| Compound | Symmetry | System | measured | Method | Remark | Result |
|---|---|---|---|---|---|---|
| rutile CrO2 | P42/mnm | double counting: following, bands: r2scan, kelvin: 600 | - | r²SCAN+DMFT at 600 K | - | relative change in ρ at one-tenth of the assumed scattering rate 7 %; DMFT-calculated S²/ρ in the PM phase at 600 K 0.2 μW/(cm K²); κe(600 K) from paramagnetic DMFT 2.9 W m⁻¹ K⁻¹ |
| Zn2Ga2Te3 | I41/amd, no. 141 | - | - | r²SCAN+rVV10 | - | G-modulus 26 GPa; elastic modulus (E) 66 GPa |
| MgB2O4 | R-3, no. 148 | - | - | HSE06 | - | calculated smallest direct band-gap energy Eg,dir 7.98 eV |
| GdCuO2 | R-3m, no. 166 | - | - | HSE06 | - | calculated smallest direct band-gap energy Eg,dir 4.01 eV; crystallographic density Dx 6.52 g/cm^3; E_compound − E_competing phases -15 meV per atom |
| CsGaGe28P4 | F-43m | temperature: 300 | - | Boltzmann equation in r²SCAN | - | orientation-averaged phonon thermal conductivity at room temperature from r²SCAN Boltzmann transport calculations 6.11 W m⁻¹ K⁻¹; lowest directional κL at room temperature (r2SCAN, phonon BTE) 6.11 W m⁻¹ K⁻¹; max-to-min anisotropy ratio of the phonon thermal conductivity at room temperature from r²SCAN BTE calculations 1.00; mean ratio of phonon line width to phonon frequency at room temperature (DFT-BTE, r2SCAN) 0.66 %; relative coherence contribution to the lattice thermal conductivity at room temperature (BTE, r2SCAN) 2.53 % |
| Ag2CdSiTe2Se2 | C2, no. 5 | (1 0 0) surface | - | r²SCAN+rVV10 | - | ionisation energy 5.0 eV |
| Na2SnNb3O9 | P3c1, no. 158 | - | - | r²SCAN | - | crystallographic density Dx 5.21 g/cm^3; E_compound − E_competing phases 84 meV per atom; cohesive energy (E_coh) 5.87 eV/atom; density of states at the Fermi level 0.21 per eV per atom |
| cinnabar-type HgSe | P3121 | - | HgSe (F-43m): highest zone-centre phonon = 133 cm⁻¹ (90 K, Raman scattering) | HSEsol | without LO-TO splitting | ω_max(Γ) 230 cm⁻¹ |
| Ba4Ir6O19 | I23, no. 197 | - | - | r²SCAN | - | G-modulus 48 GPa; elastic modulus (E) 128 GPa |
| Pb4AsP3 | R-3 | (0001) surface | - | r²SCAN+rVV10 | - | E_surf 0.4 J/m² |
| Sr4Hf3Si(BO3)8 | R-3 | (01-15) surface | - | r²SCAN | - | E_surf 0.9 J/m² |
| ScZr2Nb5Cu4 | P4/mmm, no. 123 | - | - | r²SCAN | - | ΔHf -0.1 eV/atom |
| CdZn2As2 | I41/acd, no. 142 | temperature: 300 | - | Boltzmann equation in PET-MAD, on a structure that the potential relaxed and DFT didn't | - | phonon ⟨Γ/ω⟩ at room temperature (MLIP, BTE) 17.94 % |
| YCuO3 | Pnma, no. 62 | - | - | r²SCAN+U | - | B0 141 GPa |
| V3(O2)F13 | Pnma, no. 62 | - | - | r²SCAN+U+rVV10 | - | magnetic moment 0.0 μ_B/atom |
| ZnAl2Te4 | I-4 | - | - | HSE06 | - | magnetic moment 0.0 μ_B/atom |
| CuAuSiTe3 | Cc, no. 9 | temperature: 600, bands: hse06, carriers: electrons, doping: 19 | - | phonons at Γ and the response to a field (r²SCAN) | - | static dielectric constant εs (AMSET input) 17.2; effective energy of the polar optical phonons 15 meV |
| ZnTi6N4 | Cmcm | (130) surface | - | r²SCAN | - | E_surf 1.8 J/m² |
| SnGeSe2 | R3m | - | - | r²SCAN | - | calculated Eg 0.4 eV |
| Ba3PbTe4 | Pmmm | - | - | r²SCAN+rVV10 | - | volume per atom 41 Å³/atom |
| HfTa9Nb2C6 | P31m, no. 157 | - | - | r²SCAN | - | ΔHf -0.7 eV/atom |
| Sc6RhN4 | I4/mmm, no. 139 | - | - | r²SCAN | - | G-modulus 105 GPa; elastic modulus (E) 261 GPa |
| AgHg2AlTe4 | I-4, no. 82 | temperature: 300, bands: hse06, carriers: electrons, doping: 19 | - | perturbation theory (r²SCAN) | - | electronic dielectric constant supplied to AMSET 10.8 |
| Mg4RhZn | I422, no. 97 | - | - | r²SCAN | - | ΔHf -0.3 eV/atom |
| KNaLi2Be2F8 | P21/m, no. 11 | element: Li | - | a learned potential, harmonic, on a structure that the potential relaxed and DFT didn't | - | frequency of the softest zone-centre optic mode with a machine-learning interatomic potential (negative when imaginary) -173 cm⁻¹; highest Γ-point phonon frequency without LO-TO splitting (machine-learning potential) 917 cm⁻¹; lowest phonon frequency at cell-doubling wavevectors from a machine-learning potential (negative if imaginary) -173 cm⁻¹; frequency of the most unstable phonon mode with a machine-learned interatomic potential (negative, or 0 if all modes are stable) -173 cm⁻¹; highest phonon frequency from a machine-learned interatomic potential 991 cm⁻¹ |
| CsKPdC2 | P3m1, no. 156 | temperature: 300 | - | Boltzmann equation in r²SCAN | - | avg. lattice thermal conductivity (LTC) at room temperature with the r2SCAN meta-GGA 3.19 W m⁻¹ K⁻¹; lowest directional κL at room temperature (r2SCAN, phonon BTE) 0.71 W m⁻¹ K⁻¹; max-to-min anisotropy ratio of the phonon thermal conductivity at room temperature from r²SCAN BTE calculations 11.56; mean ratio of phonon line width to phonon frequency at room temperature (DFT-BTE, r2SCAN) 6.64 %; relative coherence contribution to the lattice thermal conductivity at room temperature (BTE, r2SCAN) 5.59 % |
| Al5BO5 | R3 | - | - | DD-r²SCANH | - | calculated Eg 4.9 eV |
| Th4TiGe4MoN14 | Cm, no. 8 | - | - | r²SCAN with the gap of HSE06, with independent particles | - | imaginary refractive index k of the film at 532 nm 0.00; refractive index n of the film at 532 nm 2.62 |
| CaRhIr | Cmcm | spin-orbit: if heavy | - | Ziman's formula (on r²SCAN's electron-phonon coupling, with PBEsol's spin-orbit correction) | - | r2SCAN phonon-limited temperature coefficient of resistivity α at room temperature with any correction for spin-orbit coupling 0.355 % per K |
| InTe3 | Im-3m | (310) surface | - | r²SCAN+rVV10 | - | E_surf 0.3 J/m² |
| MgGa2Se4 | R-3m, no. 166 | wavelength: 850, thickness: 1000, diameter: 20, bias: 1, gap: HSE06, bands: hse06 | - | HSE06, with r²SCAN's spin-orbit correction | - | calculated photodiode Eg 1.13 eV |
| RhVO4 | C2/m, no. 12 | - | - | r²SCAN+U | - | G-modulus 57 GPa; elastic modulus (E) 155 GPa |